Th6Mn23-type Y6Fe23: calculated and measured properties

### Net moment
| source | value | notes |
|---|---|---|
| DFT (r2SCAN) | 1.877 μB/atom | calculated |
| lab | 1.57 μB | saturation moment per atom, Th6Mn23 type, powder, 4.2 K, Faraday magnetometry |

### Volume
| source | value | notes |
|---|---|---|
| DFT (r2SCAN) | 15.3 Å³/atom | calculated |
| lab | 15.35 Å³/atom | diffraction |